Simulation summary

When MgB$_{2}$SiO$_{6}$ (R$\bar{3}$) is calculated with PET-MAD-S 1.6 (machine-learned potential), the Hill-averaged shear modulus G$_{H}$ is 119.0 GPa, the isotropic Young's modulus in the Voigt–Reuss–Hill (VRH) scheme is 289.6 GPa, the elastic stiffness coefficient c$_{11}$ is 456.8 GPa, the elastic stiffness coefficient c$_{12}$ is 108.3 GPa, the elastic stiffness coefficient c$_{13}$ is 56.99 GPa and the elastic stiffness coefficient c$_{33}$ is 252.3 GPa.
We ran rVV10 on Mg$_{2}$Al$_{2}$S$_{2}$Se$_{3}$ (P$\bar{3}$m1) (remark: without LO-TO splitting) and found that its highest Γ-point phonon frequency is 544 cm-1.
We ran PBEsol on scheelite-type SrMoO4 (I41/a) (+4.5% biaxial strain in the (100) plane, other dimensions held) and found that its static dielectric constant is 12.4. Experimentally, unstrained SrMoO4 (I41/a) has a static permittivity of 9.49 (ceramic, microwave frequency).
When MgCdSTe (P3m1) (+1% uniaxial strain along [0001]) is calculated with PBEsol+D3(BJ), the strain energy E$_{s}$ is 0.461 meV/atom and the σ (uniaxial, tension positive) is 0.565 GPa.
We ran r2SCAN+D3(BJ) on Sn$_{3}$GeS$_{2}$Se$_{6}$ (P3m1) (-0.8% equibiaxial strain in (0001)) and found that its lattice parameter a is 3.699 Å, its lattice parameter c is 24.69 Å, its density is 5.487 g cm⁻³, its average nearest-neighbour interatomic distance is 2.623 Å, its shortest Ge–neighbor distance in the first coordination shell is 2.587 Å and its largest Ge–ligand distance in the first coordination shell is 2.589 Å.
We ran HSE06 on V2Al3 (C2/m) (+1% uniaxial strain along [001]) and found that its minimum optical phonon frequency ω$_{min}$ at the Γ point (imaginary modes negative) is 189.7 cm-1.
When titanium cobalt antimonide (P4/nmm) is calculated with HISS+SOC (remark: without LO-TO splitting), the highest Γ-point phonon frequency is 288 cm-1. As measured, TiCoSb (half-Heusler, F-43m) has a highest zone-centre phonon of 264 cm⁻¹ (300 K, Raman spectroscopy).
We ran rVV10 on Al4Te4BrClI2 (P1) and found that its CBM effective mass is 0.35 mₑ.
We ran r2SCAN on ZrV$_{2}$S$_{3}$Se$_{3}$ (P3m1) and found that its total magnetic moment per atom is 0.23 Bohr magnetons per atom.
We ran HSE06 on RbCuTe (P$\bar{6}$m2) (at the lattice parameters of KCuTe) and found that its calculated direct gap E$_{g}$,dir is 1.908 eV.
When AgTi$_{2}$As$_{3}$ (P$\bar{4}$m2) is calculated with rSCAN, the DOS within ~0.2 eV of E$_{F}$ is 0.470 states/eV per atom.
When FePtNi (I4mm) is calculated with HSE06 (remark: doubtful: it relaxed to a cell whose proportions differ from the given one's by over 8%), the calculated E$_{g}$ is 0.00 eV.